Calculated properties

[SG4] Ru4AgGa5 (P4/mmm): electronic density of states near the Fermi level (within about 0.2 eV) = 0.611 states/eV per atom
[PET-OMat-S (machine-learned potential)] AgCoNi2 (Imm2): heat of formation = 0.3 eV per atom
[HSE06] NaGaCl3Br (Cm), uniaxially strained by -1.2% along [010]: calculated band gap Eg = 5.4 eV
[r2SCAN] Ag3AuZn2O8 (P-1): calculated minimum direct energy gap = 0.963 eV
[r2SCAN] triclinic CaGe2O5: crystal density = 4.823 g/cc, mean nearest-neighbour (NN) spacing = 1.841 Å, a = 5.431 Å, lattice constant b = 5.550 Å, c-axis length = 6.891 Å, mean bond length between the Ca site and its 7 nearest neighbours = 2.436 Å; vs experiment: c = 6.862 Å (powder X-ray diffraction, on the paper's own axes); CaGe2O5 (phase not stated): density 4.86 g/cm³
[r2SCAN] Sc3GeN (Pm-3m), under 3 GPa pressure: a = 4.314 Å, crystal density = 4.582 g/cc, mean nearest-neighbour (NN) spacing = 2.336 Å, distance from scandium to the closest atom in its first coordination shell = 2.157 Å, distance from scandium to the furthest atom in its first coordination sphere = 2.157 Å, volume strain εV = -2.318 %
[r²SCAN+D3(BJ)] BaCuTeF (P4/nmm), at the lattice parameters of BaCuSeF: harmonic average of the effective mass of holes over crystal directions = 0.462 m_0
[PBEsol] Pb3ZnS4 (P-43m): V/N = 30 Å^3/atom